DFT results

| Formula | Symmetry | Case | Functional | Remark | Result | experiment |
|---|---|---|---|---|---|---|
| CuPt-ordered GaAlAs₂ | - | +3% uniaxial strain along [1-100], other dimensions held | GGA-PBE | - | ΔE vs. the undeformed cell 7.934 meV atom⁻¹; uniaxial stress (+ tensile, − compressive) 3.509 GPa | - |
| Y₃Sc₄GaN₈ | Pm | - | GGA-PBE | - | average of the 6 shortest interatomic distances from the Ga site 2.312 Å | - |
| Si | C2/m | +1.2% uniaxial strain along [100] | GFN1-xTB (tight binding) | doubtful | electron band mass 0.39 mₑ | unstrained Si (Fd-3m): electron mass = 0.191 mₑ (the transverse mass) |
| AgGaSeTe | Cc | -1.2% biaxial strain in the (001) plane | PW91 | - | harmonic mean of the directional hole effective masses 0.094 mₑ | - |